According to hybrid DFT (HSE06), orthorhombic SrN<sub>6</sub> (Fddd) has a volume of 15.2 Å³/atom.
According to DFT-LDA, rhombohedral Hg4SSeTe2 (No. 166) (at a pressure of 1.5 GPa) has a volume of 23.3 Å³/atom.
At the r2SCAN+D4 level, Li2BaSiS4 (I-42m) shows a volume of 21.7 Å³/atom.
According to BEEF-vdW, MgTl2Se4 (R-3m) has a volume of 31.0 Å³/atom.
According to PET-OMat-S (machine-learned potential), rhombohedral In<sub>4</sub>AlP<sub>4</sub>Sb (R3m) has a volume of 27.2 Å³/atom.
At the DFT (r2SCAN) level, NaCl-type GaTe (-1% [111] uniaxial strain) shows a volume of 25.1 Å³/atom. Experiment gives unstrained GaTe (C2/m) a volume of 29.94 Å³/atom (diffraction).
At the DFT (PBEsol) level, pyrite-type CoPS shows a volume of 12.7 Å³/atom.
At the DFT (PBEsol) level, triclinic WTiZrSnS<sub>8</sub> (P-1) shows a volume of 21.2 Å³/atom.